LaAu4Sb (space group F-43m); r²SCAN; B_0: 106 GPa
Sr2Au4InGa3 (space group P-4m2); r²SCAN; B_0: 75 GPa
Ta2Cr3Ge (space group P63/mmc); r²SCAN; B_0: 246 GPa
Hg2Ru2O7 (space group Fd-3m); r²SCAN; B_0: 182 GPa
silver(I) tricyanomethanide (space group Ima2); r2SCAN+rVV10; B_0: 29 GPa
CaMg3Pd4 (space group P4/mmm); r²SCAN; B_0: 87 GPa
C14H18N2O (space group P-1); r2SCAN+rVV10; B_0: 12 GPa
Y2Ni4AlSi3 (space group P-4m2); r²SCAN; B_0: 144 GPa
Ba2Sr5 (space group C2/m); r²SCAN; B_0: 10 GPa
Cs2HgI2F2 (space group I4/mmm); r2SCAN+rVV10; B_0: 20 GPa
C28H32N6 (space group P-1); r2SCAN+rVV10; B_0: 11 GPa
indium orthovanadate (space group Cmcm); r²SCAN; B_0: 88 GPa; vs experiment: bulk modulus 69 GPa (powder, synchrotron X-ray diffraction in a diamond-anvil cell)
Pd5InAl4 (space group P4/mmm); r²SCAN; B_0: 159 GPa
cupric selenate (space group Pnma); r²SCAN; B_0: 62 GPa
LiFeMo2O8 (space group P-1); r2SCAN+U; B_0: 53 GPa
CeIr2B2 (space group Fddd); r²SCAN; B_0: 194 GPa